| Formula | Symmetry | Case | observed | Functional | Remark | E_form [eV/atom] |
|---|---|---|---|---|---|---|
| Hf3ZrS8 | #10 | - | - | PBE+rVV10L | doubtful: it includes the strain energy of another functional's geometry | -1.6 |
| WTiSe4 | - | sheet | - | MACE-MPA-0 (machine-learned potential) | - | -0.8 |
| NbMo | #10 | - | - | MACE-MPA-0 (machine-learned potential) | - | -0.1 |
| CdHgSeTe | #160 | - | - | RPBE | doubtful: it includes the strain energy of another functional's geometry | -0.4 |
| CrNb2CN2 | #71 | - | - | SevenNet-l3i5 (machine-learned potential) | - | -0.5 |
| TiWMoReS8 | #25 | - | - | PET-MAD-S 1.6 (machine-learned potential) | doubtful: it includes the strain energy of another functional's geometry | -1.0 |
| Na2MoO4 | Fd-3m | - | formation enthalpy = -368 kcal/mol (298 K) | PBE | - | -2.1 |
| Ga2TeSe | - | two-dimensional structure | - | SevenNet-0 (machine-learned potential) | - | -0.5 |
| La3LuZr4O14 | R-3m | - | - | SevenNet-l3i5 (machine-learned potential) | - | -3.4 |
| B1 zinc monoxide | - | - | ZnO (P63mc): formation enthalpy = -83.17 kcal/mol (powder, 298 K, inactive, BET 0.5 m2/g) | PBE | doubtful: it includes the strain energy of another functional's geometry | -1.3 |
| In6SbAs2P3 | #157 | - | - | PET-MAD-S 1.6 (machine-learned potential) | - | -0.3 |
| MgCd3Zn4Se8 | #156 | - | - | PBE | - | -0.7 |
| ScTiFe2O6 | R3 | - | - | PBE | not the ground state | -2.3 |
| TiSnSe4 | #10 | two-dimensional structure, 1 ML | - | LDA | doubtful: it includes the strain energy of another functional's geometry | -0.6 |
| KNa2Nb3O9 | P3m1 | - | - | PBE | - | -2.5 |
| SnHgSeTe | #160 | two-dimensional structure, 1 ML | - | PET-MAD-S 1.6 (machine-learned potential) | doubtful: it includes the strain energy of another functional's geometry | -0.1 |
| HfSTe | #156 | two-dimensional structure, 1 ML | - | r²SCAN+rVV10+SOC | doubtful: it includes the strain energy of another functional's geometry | -1.3 |
| Li7Sn2 | #65 | - | formation enthalpy = -360.9 kJ/mol (powder, calorimetry) | PET-MAD-S 1.6 (machine-learned potential) | - | -0.4 |
| Zn3SSe2 | #156 | - | - | PET-MAD-S 1.6+D3(BJ) (machine-learned potential) | - | -0.9 |
| Sn3V2O8 | #5 | - | - | rev-vdW-DF2 | - | -2.0 |
| GaAlO3 | #148 | - | - | PBE | - | -2.4 |
| HfGeSi4N8 | #6 | - | - | MACE-MPA-0 (machine-learned potential) | - | -1.0 |
| 1T-tantalum disulphide | - | - | TaS2 (hexagonal): formation enthalpy = -1.223 eV/atom (298 K) | PBE | doubtful: it includes the strain energy of another functional's geometry | -1.0 |
| Sn3SiC4 | P3m1 | - | - | SCAN | doubtful: it includes the strain energy of another functional's geometry | 0.8 |
| In5Ga3P4Sb4 | #6 | - | - | PBEsol | - | -0.1 |
| TaNb3S8 | P-3m1 | - | - | rVV10 | - | -1.1 |
| spinel magnesium indate | - | - | - | PBEsol | - | -2.0 |
| SrRuO3 (monostrontium ruthenate) | #140 | - | - | PBEsol | doubtful: it includes the strain energy of another functional's geometry | -2.0 |
| rock-salt ScSe | Fm-3m | - | - | PET-OMAD-S (machine-learned potential) | - | -1.7 |
| Na2ZnHfO4 | #12 | - | - | PBEsol | - | -2.3 |
| Co2PtNi2 | R3m | - | - | PBEsol | - | 0.0 |
| GaS (gallium monosulfide) | #186 | two-dimensional structure, 1 ML | - | SevenNet-l3i5+D3(BJ) (machine-learned potential) | - | -0.7 |